We ran HSE06 on LaSiO (R3̄m, no. 166) and found that its calculated band gap is 0.97 eV.

When In₃AuAl₂Sb₆ (Pmm2, no. 25) (on the lattice of In3GaAl2Sb6) is calculated with r2SCAN, the calculated band gap is 0.00 eV.

We ran HSEsol on AlMo₅ (Cmmm, no. 65) (-0.75% biaxial strain in the (010) plane) and found that its calculated band gap is 0.00 eV.

When MoSn₃S₄Se₄ (P3m1, no. 156) is calculated with PBEsol+DMFT, the calculated band gap is 0.00 eV.

When Ag₂CuS₂ (P2₁/c, no. 14) is calculated with HSE06, the calculated band gap is 0.00 eV.

When HfV₂N (Cmmm, no. 65) (on the lattice of HfTi2N) is calculated with BLYP, the calculated band gap is 0.00 eV.

We ran PBEsol on TaCo₈ (I4/mmm, no. 139) (no spin) and found that its calculated band gap is 0.00 eV.

When CaV2O6 (C2/m) (-1.2% biaxial strain in the (001) plane) is calculated with AK13, the calculated band gap is 3.13 eV.

When Ti₂Zr₂O (P4/mmm, no. 123) (on the lattice of Hf2Zr2O) is calculated with BEEF-vdW, the calculated band gap is 0.00 eV.

We ran r2SCAN on Al₅As₂Sb₃ (R3̄m, no. 166) (+1% uniaxial strain along [0001]) and found that its calculated band gap is 0.00 eV.

We ran HSE06 on AlB₂N₂As (Fmm2, no. 42) and found that its calculated band gap is 1.73 eV.

We ran LDA on MgZnPbTiO₆ (R3, no. 146) (on the lattice of MgZnPbMnO6) and found that its calculated band gap is 1.87 eV.

We ran evGW0@r2SCAN on K₂MnCl₄Br₂ (I4/mmm, no. 139) (+1.2% uniaxial strain along [001]) and found that its calculated band gap is 3.18 eV.

When ZnTe (P6422) (-3.6% biaxial strain in the (11-20) plane) is calculated with GW (G0W0 from r2SCAN), the calculated band gap is 1.31 eV. In experiments on unstrained ZnTe (F-43m), the band gap is 2.26 eV.

We ran LDA on CaTl₂Se₂O₈ (R3̄m, no. 166) and found that its calculated band gap is 3.97 eV.

We ran LAK on MnP-type iridium monosilicide (+1.5% uniaxial strain along [010]) and found that its calculated band gap is 0.00 eV.

When lead dioxide (PbO₂) (I4/m, no. 87) is calculated with HSE06, the calculated band gap is 1.36 eV. When PbO2 (β, P42/mnm) is measured, the optical gap is 1.7 eV.

We ran HSE06 on Cd₂Sn₂AsSb₃ (C2, no. 5) (-2.25% biaxial strain in the (100) plane) and found that its calculated band gap is 0.19 eV.

When La₄Y₃AlO₁₂ (P1̄, no. 2) (+1.2% biaxial strain in the (100) plane) is calculated with evGW@r2SCAN, the calculated band gap is 7.84 eV.

We ran r2SCAN on Co₆BSnPb (F4̄3m, no. 216) and found that its calculated band gap is 0.00 eV.

When CrB₃ (R3̄m, no. 166) (on the lattice of WB3) is calculated with r2SCAN, the calculated band gap is 0.00 eV.

We ran vdW-DF3-opt1 on B19 WIr and found that its calculated band gap is 0.00 eV.

We ran HISS on MgZrZn (P4/nmm, no. 129) and found that its calculated band gap is 0.00 eV.

When NaCuSe (Cmme, no. 67) (+1% biaxial strain in the (001) plane) is calculated with WC, the calculated band gap is 1.66 eV.